Calculated properties

crystal	space group	system	lab value	method	remark	result
Hf2Si2PBr	P4mm, No. 99	constrained to the Hf2Si2PCl lattice	-	revPBE	doubtful	D(E) averaged from about 0.2 eV below to about 0.2 eV above EF 0.172 states/eV per atom
Al4HfZrC5	R3m, No. 160	ε_biax = +3% in the (0001) plane	-	SevenNet-0 (machine-learned potential)	-	mean atomic volume 12.6 A^3/atom
NaLiTaNbO6	C2, No. 5	ε_biax = +1% in the (100) plane	-	DFT (PBE)	-	computed energy gap 3.83 eV
chalcopyrite silver gallium diselenide	I-42d, No. 122	ε_biax = -3.6% in the (001) plane	unstrained AgGaSe2 (I-42d): volume 24.26 Å³/atom (diffraction)	DFT-LDA	-	mean atomic volume 23.6 A^3/atom